* titanium diselenide (P63mc, no. 186), +0.8% biaxial strain in the (0001) plane: PBEsol+DMFT calculated band gap 0.00 eV [lab value: unstrained TiSe2 (1T, normal (undistorted) phase, P-3m1): band gap = 0.08 eV (single crystal, ARPES)]
* Cu2InAlS2Se2 (C2, no. 5): PET-OMat-S (machine-learned potential) formation energy -0.58 eV/atom
* CsIn2NbTe4 (I-42m, no. 121): r2SCAN meta-GGA hole mass (harmonic mean over directions) 0.451 m_e, highest zone-centre vibration of the computed cell 266.4 cm⁻¹
* WRh (Pmma), +1.2% biaxial strain in the (010) plane: optB88-vdW calculated band gap 0.00 eV [lab value: unstrained WRh (phase not stated): band gap = 0 eV (a metal, no gap)]
* Nb3N (P-6m2, no. 187): HSE06 hybrid DFT (remark: without LO-TO splitting) highest zone-center phonon 575 cm-1
* NbCoGa2 (P4/mmm, no. 123): DFT (PBEsol) magnetic moment 0.08 μB/atom
* RhAg4 (I4/m, no. 87): HSE06 hybrid DFT density of states within about 0.2 eV of the Fermi level 0.295 states/eV per atom
* TiSi (Cmcm): DFT-LDA volume 14.2 Å³/atom
* MgYAuGa (F-43m, no. 216), +2% uniaxial strain along [110], other dimensions held: r2SCAN meta-GGA mean distance to the nearest neighbour 2.971 Å, shortest distance from Y to its first shell of neighbours 2.987 Å, longest distance from Y to its first shell of neighbours 3.010 Å
* BaCu2GaGe (I-4m2): HSE06 hybrid DFT (remark: doubtful: it includes the strain energy of another functional's geometry) formation energy -0.19 eV/atom
* ZrNi4Ag (F-43m, no. 216), +2.4% biaxial strain in the (001) plane, other dimensions held: HSE06 hybrid DFT calculated band gap 0.00 eV
* H6S2IBr (R3m, no. 160): PET-OMAD-S+D3(BJ) (machine-learned potential) volume 15.5 Å³/atom
* Ga3AlP2Sb2 (Pmm2, no. 25): optPBE-vdW (remark: without LO-TO splitting) highest zone-center phonon 375 cm-1
* LaSeO3F (P-1, no. 2), -1.5% uniaxial strain along [001]: r2SCAN meta-GGA lattice constant a 4.698 Å, lattice constant b 6.828 Å, lattice constant c 7.293 Å, density 4.092 g/cm³, mean distance to the nearest neighbour 1.911 Å, shortest distance from F to its first shell of neighbours 2.347 Å
* ScHf4Cu (P4/mmm, no. 123): r2SCAN meta-GGA density of states within about 0.2 eV of the Fermi level 0.960 states/eV per atom, Drude plasma energy (mean over directions) 2.892 eV, Drude plasma energy (in the basal plane) 3.156 eV, Drude plasma energy (along c) 2.274 eV, resistivity times mean free path, ρλ (mean over directions) 18.14 10⁻¹⁶ Ω m², resistivity times mean free path, ρλ (in the basal plane) 15.75 10⁻¹⁶ Ω m²
* MgAu2Al (Fm-3m, no. 225): AM05 volume 16.6 Å³/atom